Computed values

formula  space group  system  measured  method  remark  result
PdPtSi2  Pmn21, No. 31  -  -  PET-OMat-S (machine-learned potential)  -  volume 15.2 Å³ per atom
Al9Fe2Ba  P6/mmm, No. 191  -  -  BLYP  doubtful  density of states within about 0.4 eV of the Fermi level 0.524 states/eV per atom
Ge2SbAlSe5  P3m1  -0.8% biaxial strain in the (0001) plane  -  rev-vdW-DF2  -  lattice constant a 3.878 Å; lattice constant c 16.00 Å; density 5.488 g/cm³; mean distance to the nearest neighbour 2.703 Å; shortest distance from Ge to its first shell of neighbours 2.736 Å; longest distance from Ge to its first shell of neighbours 2.857 Å
Al3N2Sb  P3m1  -  -  PBE  -  formation energy -0.72 eV per atom
sellaite (MgF2)  -  biaxial ε∥ = -3.6%, (001) plane  unstrained MgF2 (P42/mnm): band gap = 12.2 eV  HSE06  -  computed smallest direct gap 9.594 eV
TiHfPb2O6  Fm-3m, No. 225  -  -  HSE06  doubtful: the step to a band edge, which was taken from another method's bands, may not hold here  computed band gap 3.95 eV
Co8Mo3Ti  P-4m2, No. 115  biaxial ε∥ = -1%, (001) plane  -  EAM (force field)  -  volume 12.9 Å³ per atom
hexagonal WC  -  +1.2% shear deformation between [1-100] and [11-20]  -  WC+SOC  -  density of states within about 0.2 eV of the Fermi level 0.156 states/eV per atom; mean Fermi velocity 4.827 10⁵ m/s
InCuO2  P63/mmc, No. 194  using the CuScO2 cell parameters  -  HSE06  -  computed band gap 2.11 eV
In2SbCl  Pmn21  +2% uniaxial strain along [010], other dimensions held  -  PBEsol  -  mean distance to the nearest neighbour 2.711 Å; shortest distance from In to its first shell of neighbours 2.601 Å; longest distance from In to its first shell of neighbours 3.240 Å
NiCoRu  I4mm, No. 107  -  -  PET-OMat-S (machine-learned potential)  -  bulk modulus 188 GPa
LaAl2BO6  R32  -  -  MACE-MPA-0 (machine-learned potential)  -  elastic constant C11 190.9 GPa; elastic constant C12 237.8 GPa; elastic constant C13 36.10 GPa; elastic constant C33 264.9 GPa; elastic constant C44 -22.37 GPa
Y2Mn2O7  Fd-3m  -2.25% uniaxial strain along [001]  -  r2SCAN  -  electron effective mass 0.91 electron masses
ordered Si0.375Ge0.625  P-43m, No. 215  -  -  MACE-MPA-0 (machine-learned potential)  -  Vickers hardness (empirical estimate) 6.546 GPa; longitudinal speed of sound in a polycrystal 5.642 km/s; transverse speed of sound in a polycrystal 3.208 km/s; elastic Debye temperature 378.7 K
HfZr2SnS8  I-4  at 2 GPa  -  HSE06@PBE  -  computed band gap 1.90 eV
Co2GeSi  P21  -1.2% uniaxial strain along [001]  -  PET-MAD-S 1.6+D3(BJ) (machine-learned potential)  without LO-TO splitting  highest zone-center phonon 440 cm⁻¹
ZnGeN2  P21/c, No. 14  -  ZnGeN2 (Pna21): volume = 11.40 Å³/atom (diffraction)  PBEsol  -  volume 12.0 Å³ per atom
CSi7  Cm, No. 8  biaxial ε∥ = -1.5%, (001) plane  -  GFN1-xTB (tight binding)  -  volume 18.5 Å³ per atom
GaMo  P213, No. 198  -  -  r2SCAN  -  density 8.921 g/cm³; mean distance to the nearest neighbour 2.525 Å; lattice constant a 4.978 Å; mean distance from the Ga site to its 13 nearest neighbours 2.855 Å
IrPt3Si4  Pm, No. 6  -  -  LDA  -  volume 14.5 Å³ per atom
SnPtS4  P-3m1  +2% biaxial strain in the (0001) plane  -  GW (G₀W₀@PBE)  -  computed band gap 1.04 eV
ordered Hf1.5Zr0.5N  Amm2, No. 38  pressurized to 10 GPa  -  r2SCAN  -  lattice constant a 3.211 Å; lattice constant b 7.396 Å; lattice constant c 7.476 Å; density 12.25 g/cm³; mean distance to the nearest neighbour 2.192 Å; shortest distance from Zr to its first shell of neighbours 2.224 Å
Sn2Fe  Fmmm, No. 69  uniaxially strained by +2% along [001], zero transverse strain  -  PBEsol  -  magnetic moment 0.00 μB per atom
TiSiO4  F-43m, No. 216  -  -  PBEsol  without LO-TO splitting  highest zone-center phonon 1071 cm⁻¹
α-Si3N4  P31c  +2.4% biaxial strain in the (0001) plane  -  LDA  -  strain normal to the (0001) plane -1.294 %
ordered Ba0.75Sr0.25Si2  R32, No. 155  biaxial ε∥ = +0.8%, (11-20) plane  -  PBEsol  -  volume 24.4 Å³ per atom
Al3NiCoIr  P3m1, No. 156  -  -  PBEsol  -  magnetic moment 0.09 μB per atom
ScGaO3  R3m, No. 160  -  -  PBEsol  -  lowest optical phonon at the zone centre (negative if imaginary) 100.5 cm⁻¹; mean electronic relative permittivity 4.832; long-wavelength refractive index (mean over directions) 2.198; birefringence (extraordinary less ordinary index) -0.099
wurtzite CdSe  -  -  -  PBE  without LO-TO splitting  highest zone-center phonon 175 cm⁻¹
Li2TeO3  C2/c, No. 15  -  -  r²SCAN+D3(BJ)  -  computed band gap 3.68 eV
TaLuO4  P-4m2, No. 115  -  -  PBEsol  doubtful  electron effective mass 0.63 electron masses
Zn3SeTe2  Cmc21  +3% biaxial strain in the (001) plane  -  PBE+D3  -  volume 28.3 Å³ per atom